Simulation summary

According to r2SCAN meta-GGA, Ga₂AlN₃ in C2/m has a theoretical density of 6.400 g cm⁻³, an avg. NN distance rNN of 2.062 Å, a lattice parameter along the a axis of 9.311 Å, a lattice parameter b of 4.160 Å, a lattice constant c of 5.888 Å and a cell angle beta (conventional cell) of 108.5 deg.
According to DFT (PBE), β-HGaO2 in Pmn21 has a theoretical density of 5.176 g cm⁻³, an avg. NN distance rNN of 1.395 Å, a lattice parameter along the a axis of 2.999 Å, a lattice parameter b of 4.400 Å, a lattice constant c of 4.996 Å and a Ga-site bond length averaged over the 6 nearest neighbours of 2.033 Å. Measurements on HGaO2 (phase not stated) find a density of 5.23 g/cm³ (orthorhombic).
At the DFT (PBEsol) level, ordered In₀.₈Ga₀.₂Sb₀.₆As₀.₄ in Imm2 shows a theoretical density of 5.668 g cm⁻³, an avg. NN distance rNN of 2.628 Å, a lattice parameter along the a axis of 4.439 Å, a lattice parameter b of 22.10 Å, a lattice constant c of 6.237 Å and an As-site bond length averaged over the 4 nearest neighbours of 2.612 Å.
At the rVV10 level, GeSn₂ZnO₄ in P4/nmm shows a theoretical density of 5.593 g cm⁻³, an avg. NN distance rNN of 2.135 Å, a lattice parameter along the a axis of 3.857 Å, a lattice constant c of 17.54 Å and a Ge-site bond length averaged over the 4 nearest neighbours of 2.165 Å.
According to DFT (PBE), Zr₂Cd in I4/mmm has a theoretical density of 7.270 g cm⁻³, an avg. NN distance rNN of 3.088 Å, a lattice parameter along the a axis of 3.088 Å, a lattice constant c of 14.13 Å and a Zr-site bond length averaged over the 12 nearest neighbours of 3.160 Å.
At the DFT (PBEsol) level, Cs4SnS4 in P-43m (+2.4% biaxial strain in the (001) plane) shows a theoretical density of 3.766 g cm⁻³, an avg. NN distance rNN of 2.892 Å, a shortest Cs–neighbor distance in the first coordination shell of 3.484 Å, a longest Cs bond length in the first coordination shell of 3.756 Å and a strain component in the direction normal to (001) of -1.415 %.
According to DFT (PBEsol), Hg₂SnSe₂Te in Imm2 has a theoretical density of 8.815 g cm⁻³, an avg. NN distance rNN of 2.856 Å, a lattice parameter along the a axis of 4.159 Å, a lattice parameter b of 5.824 Å, a lattice constant c of 12.53 Å and a Hg-site bond length averaged over the 6 nearest neighbours of 2.935 Å.
At the r2SCAN meta-GGA level, ZrTa₂N₃ in I4/mmm shows a theoretical density of 12.36 g cm⁻³, an avg. NN distance rNN of 2.189 Å, a lattice parameter along the a axis of 3.149 Å, a lattice constant c of 13.42 Å and a Ta-site bond length averaged over the 6 nearest neighbours of 2.234 Å.
According to DFT (PBEsol), Fe2CoMn in P4/mmm (remark: doubtful) has a theoretical density of 9.068 g cm⁻³, an avg. NN distance rNN of 2.435 Å, a lattice parameter along the a axis of 2.435 Å, a lattice constant c of 6.969 Å and a Mn-site bond length averaged over the 12 nearest neighbours of 2.443 Å.
At the DFT (PBE) level, LiHgB₂C₂ in P3̄m1 shows a theoretical density of 6.469 g cm⁻³, an avg. NN distance rNN of 1.919 Å, a lattice parameter along the a axis of 2.770 Å, a lattice constant c of 9.779 Å and a Hg-site bond length averaged over the 18 nearest neighbours of 3.279 Å.
According to DFT (PBEsol), beta-Bi₂Pd has a theoretical density of 12.05 g cm⁻³, an avg. NN distance rNN of 2.954 Å, a lattice parameter along the a axis of 3.364 Å, a lattice constant c of 12.77 Å and a Bi-site bond length averaged over the 14 nearest neighbours of 3.455 Å. Experiment gives Bi2Pd (I4/mmm) a density of 11.87 g/cm³ (β, X-ray density) and a = 3.37, c = 12.96 Å (powder X-ray diffraction).
According to DFT (PBE), Rb2SnBr3I3 in Fmm2 has a theoretical density of 3.990 g cm⁻³, an avg. NN distance rNN of 3.038 Å, a lattice parameter along the a axis of 11.28 Å, a lattice constant c of 11.57 Å and a Rb-site bond length averaged over the 12 nearest neighbours of 4.063 Å.
At the DFT (PBEsol) level, ZrNb₄AlN₆ in P3m1 shows a theoretical density of 7.633 g cm⁻³, an avg. NN distance rNN of 2.151 Å, a lattice parameter along the a axis of 3.063 Å, a lattice constant c of 15.37 Å and an Al-site bond length averaged over the 6 nearest neighbours of 2.087 Å.
According to DFT (PBEsol), Li₃TaTe₄ in Pm3̄m has a theoretical density of 5.949 g cm⁻³, an avg. NN distance rNN of 2.918 Å, a lattice parameter along the a axis of 5.836 Å and a Ta-site bond length averaged over the 6 nearest neighbours of 2.918 Å.
According to PBE+D3(BJ), TaReS₄ in P6̄m2 has a theoretical density of 7.666 g cm⁻³, an avg. NN distance rNN of 2.425 Å, a lattice parameter along the a axis of 3.262 Å, a lattice constant c of 11.64 Å and a Re-site bond length averaged over the 6 nearest neighbours of 2.394 Å.
According to PBE+D3(BJ), Zr2N2ClBr in Pmm2 has a theoretical density of 4.404 g cm⁻³, an avg. NN distance rNN of 2.321 Å, a lattice parameter along the a axis of 3.565 Å, a lattice parameter b of 4.117 Å, a lattice constant c of 8.371 Å and a Zr-site bond length averaged over the 4 nearest neighbours of 2.143 Å.
At the DFT (PBEsol) level, EuTl₂ in P6₃/mmc shows a theoretical density of 10.88 g cm⁻³, an avg. NN distance rNN of 3.101 Å, a lattice parameter along the a axis of 5.038 Å, a lattice constant c of 7.785 Å and a Eu-site bond length averaged over the 14 nearest neighbours of 3.566 Å. In experiments on it, a = 5.035, c = 7.964 Å (powder, diffraction).
According to DFT (PBEsol), Pb₂HfSnO₆ in Pmm2 has a theoretical density of 9.642 g cm⁻³, an avg. NN distance rNN of 2.104 Å, a lattice parameter along the a axis of 4.109 Å, a lattice parameter b of 5.773 Å and a lattice constant c of 5.864 Å.
At the DFT (PBE) level, Y₃Al₂BN₆ in P3m1 shows a theoretical density of 4.168 g cm⁻³, an avg. NN distance rNN of 1.928 Å, a lattice parameter along the a axis of 3.422 Å, a lattice constant c of 16.32 Å and an Y-site bond length averaged over the 4 nearest neighbours of 2.196 Å.
According to DFT (PBE), ordered PdGe₀.₂₅Si₀.₇₅ in Pm has a theoretical density of 7.813 g cm⁻³, an avg. NN distance rNN of 2.468 Å, a lattice parameter along the a axis of 5.668 Å, a lattice parameter b of 3.513 Å, a lattice constant c of 6.218 Å and a cell angle beta (conventional cell) of 90.02 deg.
At the DFT (PBEsol) level, Au₄PdIn₂Sn in Pmm2 shows a theoretical density of 13.22 g cm⁻³, an avg. NN distance rNN of 2.754 Å, a lattice parameter along the a axis of 3.423 Å, a lattice parameter b of 4.313 Å, a lattice constant c of 10.57 Å and a Pd-site bond length averaged over the 7 nearest neighbours of 2.839 Å.
At the DFT (PBEsol) level, Sc₂InBiO₆ in Cm shows a theoretical density of 6.724 g cm⁻³, an avg. NN distance rNN of 2.099 Å, a lattice parameter along the a axis of 12.78 Å, a lattice parameter b of 3.284 Å, a lattice constant c of 6.778 Å and a cell angle beta (conventional cell) of 117.7 deg.
According to DFT (PBE), ScCrO₃ (scandium chromite) in R3c has a theoretical density of 4.476 g cm⁻³, an avg. NN distance rNN of 2.005 Å, a lattice parameter along the a axis of 5.191 Å, a lattice constant c of 13.83 Å and a Sc-site bond length averaged over the 6 nearest neighbours of 2.131 Å.
At the DFT (PBE) level, SnCdSTe in R3m shows a theoretical density of 6.043 g cm⁻³, an avg. NN distance rNN of 2.897 Å, a lattice parameter along the a axis of 4.232 Å and a Sn-site bond length averaged over the 6 nearest neighbours of 3.065 Å.
At the DFT (PBE) level, SnGeSi6 in P1 (P1 order with 67% unlike pairs) shows a theoretical density of 3.321 g cm⁻³, an avg. NN distance rNN of 2.402 Å, a lattice parameter along the a axis of 7.995 Å, a lattice parameter b of 8.916 Å and a lattice constant c of 8.927 Å.
At the DFT (PBEsol) level, As₃Sb in Pm shows a theoretical density of 6.175 g cm⁻³, an avg. NN distance rNN of 2.580 Å, a lattice parameter along the a axis of 4.165 Å, a lattice parameter b of 3.918 Å, a lattice constant c of 5.729 Å and a cell angle beta (conventional cell) of 94.61 deg.
According to DFT (PBE), CoTiO3 in R-3 has a theoretical density of 4.959 g cm⁻³, an avg. NN distance rNN of 1.919 Å, a lattice parameter along the a axis of 5.066 Å, a lattice constant c of 13.99 Å and a Co-site bond length averaged over the 6 nearest neighbours of 2.098 Å. In the lab, CoTiO3 (R-3) shows a density of 4.986 g/cm³ (X-ray) and a = 5.066, c = 13.918 Å (ilmenite type, 298 K, X-ray diffraction).
At the DFT (PBEsol) level, CoPtGe₂ in P2₁ shows a theoretical density of 11.59 g cm⁻³, an avg. NN distance rNN of 2.396 Å, a lattice parameter along the a axis of 4.589 Å, a lattice parameter b of 4.521 Å, a lattice constant c of 5.517 Å and a cell angle beta (conventional cell) of 92.07 deg.
According to DFT (PBEsol), ZrAu₂ in I4/mmm has a theoretical density of 14.72 g cm⁻³, an avg. NN distance rNN of 2.883 Å, a lattice parameter along the a axis of 3.541 Å, a lattice constant c of 8.727 Å and a Zr-site bond length averaged over the 10 nearest neighbours of 2.902 Å. As measured, it has a = 3.53 Å (MoSi2 type).
At the DFT (PBEsol) level, Fe₃Se₄ (triiron tetraselenide) in C2/m shows a theoretical density of 7.516 g cm⁻³, an avg. NN distance rNN of 2.346 Å, a lattice parameter along the a axis of 11.80 Å, a lattice parameter b of 3.431 Å, a lattice constant c of 5.923 Å and a cell angle beta (conventional cell) of 117.0 deg. When Fe3Se4 (C2/m) is measured, the density is 6.52 g/cm³ (monoclinic, pseudo NiAs type, powder, 293 K, X-ray density from cell, neutron diffraction) and b = 3.532 Å (powder, diffraction, on the paper's own axes).
According to r²SCAN+D3(BJ), NbSnReWS₈ in Pmm2 has a theoretical density of 5.954 g cm⁻³, an avg. NN distance rNN of 2.443 Å, a lattice parameter along the a axis of 3.355 Å, a lattice parameter b of 12.07 Å, a lattice constant c of 5.774 Å and a Sn-site bond length averaged over the 6 nearest neighbours of 2.562 Å.
According to DFT (PBEsol), Cu₃Te₂Se in P6̄m2 has a theoretical density of 6.367 g cm⁻³, an avg. NN distance rNN of 2.465 Å, a lattice parameter along the a axis of 4.181 Å, a lattice constant c of 18.08 Å and an average Te-site bond length (first coordination sphere) of 2.511 Å.